Crystal	System	Functional	Atomic volume [A^3/atom]	observed
cooperite (PtS)	-4.5% (001) biaxial strain	PET-OMat-S (machine-learned potential)	18.0	unstrained PtS (P42/mmc): volume 18.36 Å³/atom (diffraction)